ilmenite-type CdGeO3: theory against experiment

### Lattice constant c
| source | value | notes |
|---|---|---|
| DFT-PBEsol | 15 Å | calculated |
| DFT (r2SCAN) | 15.06 Å | calculated |
| hybrid DFT (HSE06) | 15.07 Å | calculated |
| expt. | 14.932 Å | structure refinement |

### Lattice constant a
| source | value | notes |
|---|---|---|
| DFT-PBEsol | 5.132 Å | calculated |
| DFT (r2SCAN) | 5.125 Å | calculated |
| hybrid DFT (HSE06) | 5.112 Å | calculated |
| expt. | 5.099 Å | structure refinement |